CoGe₂ in Fm3̄m by r²SCAN => E_form -0.02 eV atom⁻¹
AgGaSiSe4 in I-4 by r²SCAN => direction-averaged hole mass m_h (harmonic mean) 0.877 m0
TaFeNi₂ in I4/mmm by r2SCAN+rVV10 => electronic density of states near the Fermi level (within about 0.4 eV) 0.598 states/eV per atom, spin polarisation near the Fermi level -45.40 %, largest atomic spin magnetic moment 2.420 Bohr magnetons
InB4P5 in R3m by r2SCAN+SOC => volume 14.3 Å³ per atom
WVC₂ in R3̄m, at the lattice parameters of WTiC₂ by r²SCAN => electronic density of states near the Fermi level (within about 0.2 eV) 0.564 states/eV per atom, average band velocity magnitude at E_F 5.430 10⁵ m/s, isotropically averaged Drude plasma energy 6.989 eV, intraband plasma energy for polarisation parallel to the basal plane 7.045 eV, intraband plasma energy for polarisation parallel to the c axis 6.876 eV, ⟨ρλ⟩ (orientational average) 6.054 10⁻¹⁶ Ω m²
La3AlS in Pm-3m by optB88-vdW => lowest zone-center optical phonon frequency (negative if imaginary) -36.72 cm^-1
isoferroplatinum (FePt₃), under biaxial strain of +1.6% in the (001) plane, other dimensions fixed by HSE (remark: not the ground state) => magnetic moment 1.34 μ_B/atom; vs measured: unstrained Fe0.25Pt0.75 (alloy, Fm-3m): saturation moment per atom 0.94 μB (4.2 K, magnetization)
NbRhSb in F-43m by HSE => electronic density of states near the Fermi level (within about 0.4 eV) 0.621 states/eV per atom, spin polarisation near the Fermi level 79.30 %, largest atomic spin magnetic moment 0.782 Bohr magnetons
LiHfRhGe in F4̄3m by GGA-PBEsol (remark: without LO-TO splitting) => highest Γ-point phonon frequency 409 cm^-1
ordered MgSe₀.₂₅Te₀.₇₅ in I4̄2m by HSE => E_form -1.12 eV atom⁻¹
Sb₂S₂Se in R3̄m, -2.25% (0001) biaxial strain by PET-MAD-S 1.6+D3(BJ) (machine-learned potential) (remark: without LO-TO splitting) => highest Γ-point phonon frequency 299 cm^-1
Y2PTe in R-3m by GGA-PBEsol => lowest zone-center optical phonon frequency (negative if imaginary) 129.5 cm^-1, basal-plane ρ_e-ph at 300 K 17.17 μΩ-cm, phonon-induced electrical resistivity in the c direction at 300 K 44.38 μΩ-cm, λ_e-ph 0.271, electronic mean free path at T = 300 K 9.505 nm
ordered YSBr₀.₅I₀.₅ in Pmm2 by PET-OMat-S+D3(BJ) (machine-learned potential) => Hill shear modulus 17.27 GPa, VRH-averaged elastic modulus E 42.99 GPa, VRH Poisson's ratio 0.244
ordered Al₀.₅Ga₀.₅P₀.₅Sb₀.₅ in Cc by HSE => calculated density 4.249 g/cm^3, mean nearest-neighbour distance 2.451 angstrom, a-axis length 8.222 angstrom, b-axis length 8.221 angstrom, lattice parameter c 7.080 angstrom, cell angle beta (conventional cell) 125.4 deg
MoN₂ in P6₃/mmc, pressure: 2.5 GPa by HSE => calculated smallest valence-to-conduction band gap at the same k-point 1.629 eV
WSn in I4/mmm by rev-vdW-DF2 => volume 21.4 Å³ per atom